Co2NiIn3 (space group C2/m) by PET-OMat-S (machine-learned potential) -> incompressibility 100 GPa
HfSi (hafnium silicide) (space group F-43m) by hybrid DFT (HSE06) (remark: doubtful: it includes the strain energy of another functional's geometry) -> enthalpy of formation 0.51 eV atom⁻¹; vs experiment: HfSi (Pnma): formation enthalpy = -142 kJ/mol (298 K)
BaZnOS (space group P6_3mc) by r²SCAN+D3(BJ)-ATM (remark: without LO-TO splitting) -> highest phonon wavenumber at q = 0 (without LO–TO splitting) 612 cm^-1
LaPtAsO (space group P4/nmm) by DFT (r2SCAN) -> volume per atom 18.8 Å3/atom
ordered AlP0.5As0.25Sb0.25 (space group R3m), (0001) biaxial strain, ε = -1.5% by hybrid DFT (HSE06) -> calculated E_g 0.61 eV
NbZr2 intermetallic (space group P6/mmm) by hybrid DFT (HSE06) -> volume per atom 20.9 Å3/atom
Au2In2SnSb (gold indium tin antimonide) (space group P-4m2) by MACE-MPA-0 (machine-learned potential) -> enthalpy of formation -0.16 eV atom⁻¹
AgNi5 intermetallic (space group Cmmm) by PBEsol+DMFT -> maximum PM-phase persistent d-shell moment 0.396 Bohr magnetons, largest instantaneous d-shell magnetic moment 1.030 Bohr magnetons, mass enhancement m*/m 2.498
thortveitite-type In2Si2O7, +1% uniaxial deformation along [001] by SOGGA -> volume per atom 12.0 Å3/atom; vs experiment: unstrained In2Si2O7 (C2/m): volume = 11.89 Å³/atom (300 K, diffraction)
LiCdPS4 (space group I-4), fixed LiCdPSe4 cell by DFT (PBEsol) -> static dielectric constant ε_0 8.9
Zn3SnSeTe3 (space group P4/mmm) by DFT-LDA (remark: doubtful: it includes the strain energy of another functional's geometry) -> enthalpy of formation -0.16 eV atom⁻¹
Na3BiSe4 (sodium bismuth selenide) (space group Cmmm) by hybrid DFT (HSE06) -> enthalpy of formation -0.62 eV atom⁻¹
Rb2PoCl6 (space group Fm-3m) by PBEsol+SOC -> hole effective mass m_h* harmonically averaged over directions 2.040 m₀, shear modulus (VRH average) 6.13 GPa, VRH Young's modulus 15.73 GPa, second-order elastic constant C11 18.63 GPa, second-order elastic constant C12 8.72 GPa
Mn3HgSe2Te2 (space group P3m1) by hybrid DFT (HSE06) (remark: not the ground state) -> enthalpy of formation -0.72 eV atom⁻¹
Ti2WAl intermetallic (space group P4/mmm) by optB88-vdW -> D(E) averaged from about 0.4 eV below to about 0.4 eV above E_F 0.689 states/eV per atom
Lu2BiAsO8 (space group C2), (001)-plane biaxial strain: +2.4%, cell clamped out of plane by DFT (r2SCAN) -> average distance from each atom to its closest neighbor 1.940 Å, d_min(As–first shell) 1.721 Å, largest As–ligand distance in the first coordination shell 1.721 Å